Q: What does GGA-PBEsol give for Ta3TiW4 [P4/mmm]?
A: The resistivity ρ at 300 K is 11.3 uOhm cm.

Q: What does GGA-PBEsol give for Sc3GaO [P63/mmc] (remark: doubtful)?
A: The resistivity ρ at 300 K is 119.5 uOhm cm.

Task: estimate the r²SCAN result for Y2Pt3PdZn2 [No. 156].
Answer: resistivity ρ at 300 K 15.3 uOhm cm

Q: What does GGA-PBEsol give for MoAu3 [No. 194] (at the lattice parameters of MoIr3)?
A: The resistivity ρ at 300 K is 38.7 uOhm cm.

Q: What does r²SCAN give for Hf4NiGa [No. 97]?
A: The resistivity ρ at 300 K is 97.4 uOhm cm.

Q: What does r²SCAN give for ZrV3B4 [No. 25] (at the lattice parameters of ZrTa3B4)?
A: The resistivity ρ at 300 K is 52.7 uOhm cm.

Task: estimate the GGA-PBEsol result for VMoIrCu [Pmmm].
Answer: resistivity ρ at 300 K 17.9 uOhm cm

Task: estimate the GGA-PBEsol result for SrRhSi6 [No. 123].
Answer: resistivity ρ at 300 K 15.9 uOhm cm

Q: What does GGA-PBEsol give for Mg2HfIn [No. 123]?
A: The resistivity ρ at 300 K is 14.5 uOhm cm.

Task: estimate the r²SCAN result for MoVN [P3m1] (on the lattice of TiVN).
Answer: resistivity ρ at 300 K 25.5 uOhm cm

Task: estimate the r²SCAN result for Hf4AlP [I422].
Answer: resistivity ρ at 300 K 32.1 uOhm cm

Q: What does GGA-PBEsol give for AgAl7 [No. 10]?
A: The resistivity ρ at 300 K is 6.2 uOhm cm.

Task: estimate the r²SCAN result for ZrRuNiMg [No. 216].
Answer: resistivity ρ at 300 K 16.8 uOhm cm

Q: What does r²SCAN give for ZrNbW4 [No. 216]?
A: The resistivity ρ at 300 K is 14.2 uOhm cm.

Task: estimate the r²SCAN result for V4N2PAs [No. 187].
Answer: resistivity ρ at 300 K 57.8 uOhm cm

Task: estimate the r²SCAN result for NbVMo2 [No. 123].
Answer: resistivity ρ at 300 K 5.4 uOhm cm

Q: What does r²SCAN give for Mo5RuRhAl [No. 25]?
A: The resistivity ρ at 300 K is 59.3 uOhm cm.

Q: What does r²SCAN give for W2CuPt [No. 123]?
A: The resistivity ρ at 300 K is 22.6 uOhm cm.

Q: What does GGA-PBEsol give for ZrZn2Si [No. 123] (at the lattice parameters of TiZn2Si)?
A: The resistivity ρ at 300 K is 6.1 uOhm cm.

Q: What does r²SCAN give for Ca5Mg [No. 189]?
A: The resistivity ρ at 300 K is 34.5 uOhm cm.

Task: estimate the GGA-PBEsol result for HfLi [No. 129].
Answer: resistivity ρ at 300 K 30.3 uOhm cm

Task: estimate the r²SCAN result for Sc6AlSn [No. 123].
Answer: resistivity ρ at 300 K 98.7 uOhm cm

Task: estimate the r²SCAN result for rock-salt zirconium mononitride [No. 225] (uniaxial ε_[111] = +3%, ε_⊥ = 0).
Answer: resistivity ρ at 300 K 17.3 uOhm cm
Experiment gives unstrained ZrN (fcc, Fm-3m) a resistivity of 21 μΩ cm.

Task: estimate the r²SCAN result for rock-salt hafnium mononitride [No. 225].
Answer: resistivity ρ at 300 K 15.5 uOhm cm
In the lab, it shows a resistivity of 33 μΩ cm (295 K, handbook value).

Task: estimate the r²SCAN result for ZnTi [P4/nmm].
Answer: resistivity ρ at 300 K 47.6 uOhm cm

Task: estimate the r²SCAN result for Au3In [No. 25] (at the lattice parameters of Au3Ag).
Answer: resistivity ρ at 300 K 9.3 uOhm cm

Q: What does GGA-PBEsol give for CaPdAuGa [No. 160]?
A: The resistivity ρ at 300 K is 15.4 uOhm cm.

Q: What does r²SCAN give for ZrNbCSi [No. 164]?
A: The resistivity ρ at 300 K is 34.3 uOhm cm.

Q: What does GGA-PBEsol give for Ti4AuAsO2 [No. 187]?
A: The resistivity ρ at 300 K is 82.6 uOhm cm.

Task: estimate the r²SCAN result for Ba2CuAl [No. 160] (remark: doubtful).
Answer: resistivity ρ at 300 K 97.7 uOhm cm

Task: estimate the r²SCAN result for LiRh2Ge [No. 225].
Answer: resistivity ρ at 300 K 3.5 uOhm cm

Task: estimate the GGA-PBEsol result for IrO2 [P42/mnm].
Answer: resistivity ρ at 300 K 7.9 uOhm cm
In the lab, it shows a resistivity of 30 μΩ cm (295 K).